- Au1 Bi3 Ca6 Cu2 [#71]: DFT (LDA) calculated energy band gap 0.0 eV
- Br5 K2 P1 [#5]: DFT-r2SCAN calculated energy band gap 2.3 eV
- Ag1 Au1 Hg1 Se1 Si1 Te3 [#1]: DFT-HSE06 calculated energy band gap 0.7 eV
- C1 Ga2 Ru2 Y1 [#123], keeping the YFe2Ga2C lattice: DFT-HSE06 calculated energy band gap 0.0 eV
- Cu4Al [C2/m]: DFT-r2SCAN calculated energy band gap 0.0 eV
- K1 Li1 Mo1 O4 [#82], keeping the LiAgMoO4 lattice: DFT-HSE06 calculated energy band gap 6.0 eV
- NaRbTe [F-43m]: DFT-HSE06 calculated energy band gap 2.6 eV
- Ca3 Ge2 O8 Sr1 [#6]: DFT-HSE06 calculated energy band gap 4.5 eV
- Mg1 O4 Zn3 [#166], P = 4 GPa: DFT (LDA) calculated energy band gap 1.7 eV [expt.: Mg0.25Zn0.75O (alloy, wurtzite, P63mc): band gap 3.8 eV (film, 300 K, optical absorption)]
- cubic spinel CdIn2O4: DFT-HSE06 calculated energy band gap 2.5 eV
- Fe2 Mn1 Pb3 [#65]: HSE03 calculated energy band gap 0.0 eV
- Al3NAs2 [I-4m2], +1.5% biaxial strain in the (001) plane: DFT-HSE06 calculated energy band gap 1.2 eV